Computed values

Crystal, Symmetry, System, experimental value, Method, Remark, Theoretical energy gap [eV]
monoclinic TlAlPAs, "Cc, #9", -, -, PBEsol, -, 0.40
tetragonal MoO2 (molybdenum dioxide), "P4_2/mnm, #136", constrained to the PbO2 lattice, -, HSE06, -, 0.00
orthorhombic BaPbZr2O6, "Pmm2, #25", -, -, HSE06@PBE, -, 4.82
orthorhombic MgCd4SSe4, "Imm2, #44", -, -, PBE+D3(BJ), doubtful: the cell isn't fully relaxed, 0.88
AgAlO2, P63/mmc, -, "AgAlO2 (β, cristobalite type): band gap = 2.95 eV", PBE+D3, -, 1.46
SnHf3Se2Te6, P3m1, -, -, LDA, -, 0.00
hexagonal ordered In0.5Ga0.5O, "P6_3/mmc, #194", -, -, PBE+D4, -, 0.00
Sn2Cd3Se4Te, I4mm, -, -, LDA, -, 0.00
cubic ordered NaBr0.75Cl0.25, "Pm-3m, #221", +2% equibiaxial strain in (001), -, optB88-vdW, -, 4.40
orthorhombic MgSiAs2 (magnesium silicon arsenide), "Pna2_1, #33", -, MgSiAs2 (I-42d): optical gap = 1.83 eV (at an unstated temperature), PBE+D3, -, 1.38
ZrSi2N4, R3m, -, -, HSE06@PBE, -, 3.47
B2 iron rhodium, -, -, -, MS2, -, 0.00
trigonal Sc2AlN3, "P-3m1, #164", -, -, PBEsol0, -, 2.05
monoclinic SnGe3Si2N8, "Pm, #6", "+1.6% biaxial strain in (001), no Poisson relaxation", -, HSE06@PBE, -, 3.36
1T-vanadium ditelluride, -, -, -, vdW-DF-C09, -, 0.00
trigonal LaYO3 (lanthanum yttrium oxide), "P3m1, #156", at a pressure of 10 GPa, -, PBE0@PBE, -, 6.62
rhombohedral Mo4S3, "R-3m, #166", -, -, r2SCAN+rVV10, -, 0.00
Tl2BiSbSe4, C2/m, +2% biaxial strain in the (010) plane, -, PBEsol, -, 0.00
Zr2CSe, P63/mmc, on the lattice of Zr2CS, "unstrained Zr2CSe (211 MAX phase, hexagonal, P63/mmc): band gap = 0 eV (metallic, no gap)", TPSS, -, 0.00
orthorhombic Co2PtNi, "Pmmm, #47", -, -, PBE, -, 0.00
trigonal In3N2P, "P3m1, #156", -, -, r2SCAN+D3(BJ), -, 0.00
orthorhombic NaCuO2 (sodium cuprate(III)), "Cmcm, #63", -, -, PBE+D3, -, 0.43
monoclinic ordered Si1.5Ge0.5C, "Cc, #9", -1.2% equibiaxial strain in (001), -, r2SCAN, -, 0.39
trigonal Lu2O2Se (lutetium oxyselenide), "P-3m1, #164", -, -, r2SCAN+D3(BJ), -, 2.52
ZB indium phosphide, -, +1% equibiaxial strain in (001), "unstrained InP (zinc blende, F-43m): band gap = 1.34 eV (300 K)", PBE0@PBE, -, 1.89
corundum-type gallium oxide, -, -, "band gap = 5.1 eV (α, corundum)", HSE03, -, 3.84
monoclinic ordered Sn0.2Ge0.4Si0.4, "Cm, #8", +1% equibiaxial strain in (001), -, PBEsol, -, 0.20
cubic TlO4Cl, "F-43m, #216", +1.5% equibiaxial strain in (110), -, revPBE, -, 4.66
orthorhombic Sn2GeSiO8, "Cmmm, #65", -, -, PBE, -, 1.28
ordered SnS0.75Se0.25, -, two-dimensional crystal, -, HSE06@PBE, -, 1.17
monoclinic GeSi2N4, "Pm, #6", -1% equibiaxial strain in (100), -, HSE06@PBE, -, 5.35
hexagonal cadmium sulfide, -, -, band gap = 2.4 eV (greenockite), PBE+D3, -, 1.38